DFT results

Task: estimate the PBE+D3(BJ) result for Mo₃NbS₃Se₂Te₃ in Pm, monoclinic.
Answer: mean interatomic distance between molybdenum and its 6 nearest neighbouring atoms 2.543 Å and mean interatomic distance between niobium and its 6 nearest neighbouring atoms 2.666 Å

Q: What does PBEsol give for a 2D form of Bi₂Sb₄Se₉?
A: The E_vac − E_CBM is 5.01 eV.

Q: What does LDA give for CSi₃(112̄0) in R3m, rhombohedral (9.9 Å slab) (remark: doubtful: it includes the strain energy of another functional's geometry)?
A: The surface energy is 1.09 J m⁻².

Q: What does HSE06 give for the (110) surface of InN in F-43m (10.7 Å film)?
A: The E_vac − E_CBM is 4.82 eV.
Measurements on InN (P63mc) find an electron affinity of 5.7 eV.

Q: What does LDA give for a 2D form of Ge₄SSeTe₂ in Pm, monoclinic (1L nanosheet) (remark: doubtful)?
A: The ionization energy is 4.80 eV.

Q: What does PBE give for an O dopant on a N site (O_N) (next to 3 Ge) in Ge₃N₈Si₃ in P6̄, hexagonal (O doping level: 6.25%)?
A: The a-axis length is 7.953 Å, the c-axis lattice parameter is 3.020 Å, the mean dopant–neighbour distance over the 3 closest atoms is 1.945 Å and the relative variation of the volume per atom is 1.870 %.

Q: What does r2SCAN give for a neutral C vacancy (V_C) (next to 6 Nb) in C₄HfNb₃ in R3̄m, rhombohedral (supercell size: 32 atoms, reference: pure elements) (remark: doubtful: it includes the strain energy of another functional's geometry)?
A: The ΔEf is 0.35 eV.

Q: What does PBE give for BeGeAs2 in R3m?
A: The atomic volume is 20.4 Å^3/atom.

Q: What does r2SCAN give for Ca₃S₂Se(112̄0) in P6̄m2, hexagonal (4.0 Å slab)?
A: The ionization energy is 5.48 eV.

Task: estimate the r²SCAN+D3(BJ) result for a 2D form of In₂SSe in R3m, rhombohedral (thickness of 4 layers).
Answer: cleaving energy 0.27 J m⁻²

Task: estimate the PBEsol result for a neutral Ir vacancy (V_Ir) in IrMoO₅ in Amm2, orthorhombic (biaxial ε∥ = +1.2%, (001) plane in the ordered lattice's basis, cell size 28 atoms, μi at pure-element values).
Answer: ΔEf 2.09 eV

Q: What does LDA give for F₄MgSr(010) in Cmc2₁, orthorhombic (7.4 Å slab)?
A: The computed minimum direct band gap is 6.248 eV.

Task: estimate the optB88-vdW result for rock-salt LaS.
Answer: electronic density of states near the Fermi level (within about 0.4 eV) 0.507 states/eV per atom

Task: estimate the PBEsol result for Zn3SSeTe in P3m1.
Answer: computed minimum direct band gap 0.377 eV

Q: What does PBEsol+D3(BJ) give for Mg₃SSe₅Zn₃ in Cm, monoclinic?
A: The computed Eg is 1.49 eV.

Q: What does PET-MAD-S 1.6 (machine-learned potential) give for InGaNAs in P3m1?
A: The Hill-averaged shear modulus GH is 45.11 GPa, the E_Hill is 116.0 GPa, the C11 is 157.7 GPa, the C12 is 58.36 GPa, the C13 is 48.49 GPa and the C33 is 185.7 GPa.

Task: estimate the PBEsol result for Na2LiN3O6 in Imm2.
Answer: computed Eg 2.20 eV

Task: estimate the PBEsol result for a Cl dopant on an O site (Cl_O) (site 2 of 2) in Ni₃O₆Te in R3, rhombohedral (site fraction 1/24) (remark: not the ground state).
Answer: substitution energy E_sub 2.39 eV

Task: estimate the vdW-DF-cx result for InGa3P3As in Amm2.
Answer: energy of mixing ΔE_mix (reference states: In₄P₃As and Ga₄P₃As, both in space group Amm2) 34.04 meV/atom

Task: estimate the MACE-MPA-0 (machine-learned potential) result for NaNbS2 in P63/mmc.
Answer: formation energy per atom -1.24 eV atom⁻¹

Task: estimate the LDA result for Heusler AlMn₂V(110) (8.2 Å slab) (remark: doubtful).
Answer: work function φ 4.73 eV

Q: What does PBE give for a Zr dopant on a Nb site (Zr_Nb) in δ′-NNb in P6₃/mmc, hexagonal (site fraction 1/18)?
A: The electronic density of states near the Fermi level (within about 0.4 eV) is 0.241 states/eV per atom.

Q: What does PBEsol give for Hg4Te3S in P-43m?
A: The crystallographic density Dx is 7.847 g/cc, the mean nearest-neighbour (NN) spacing is 2.680 Å, the a-axis length is 6.363 Å, the mean interatomic distance between tellurium and its 4 nearest neighbouring atoms is 2.810 Å and the mean interatomic distance between sulfur and its 4 nearest neighbouring atoms is 2.602 Å.

Task: estimate the PW91 result for BaTe₃Ti in P6₃/mmc, hexagonal (remark: doubtful: it includes the strain energy of another functional's geometry).
Answer: formation energy per atom -1.09 eV atom⁻¹

Q: What does r²SCAN+D3(BJ)-ATM give for HfO2 in Pbca?
A: The computed maximum gap around the Fermi energy is 4.568 eV and the computed HOMO-LUMO gap is 4.568 eV.
In experiments on HfO2 (phase not stated), the band gap is 5.65 eV (indirect).

Task: estimate the r2SCAN result for GaHSiSr in P3m1, trigonal.
Answer: atomic volume 18.7 Å^3/atom
In the lab, it shows a volume of 19.00 Å³/atom (diffraction).

Q: What does RPBE+D3 give for cubic AlSb(110) (8.7 Å slab)?
A: The E_vac − E_CBM is 3.81 eV.
Experiment gives it an electron affinity of 3.6 eV ((110) face, photoelectric threshold minus the band gap).

Task: estimate the PET-OMat-S+D3(BJ) (machine-learned potential) result for the (001) surface of Hg2P3Cl in C2/c (3.7 Å film).
Answer: surface energy 0.50 J m⁻²

Task: estimate the r2SCAN result for Al₃As₅GaIn in Pm, monoclinic.
Answer: crystallographic density Dx 4.454 g/cc, mean nearest-neighbour (NN) spacing 2.466 Å, a-axis length 7.046 Å, lattice parameter b 4.078 Å, c-axis lattice parameter 16.77 Å and conventional unit cell angle β 98.00 degrees

Q: What does PET-OMAD-S (machine-learned potential) give for C₂Hf₂N₃Zr₃ in Immm, orthorhombic?
A: The formation energy per atom is -1.62 eV atom⁻¹.

Q: What does r²SCAN+D3(BJ) give for the (001) surface of Au4Ag in Immm (14.7 Å film)?
A: The computed Eg is 0.00 eV.

Q: What does HSE06@PBE give for wurtzite AlAs(101̄0) (13.9 Å slab)?
A: The E_vac − E_CBM is 3.59 eV.
Experiment gives AlAs (F-43m) an electron affinity of 3.5 eV (approximate value).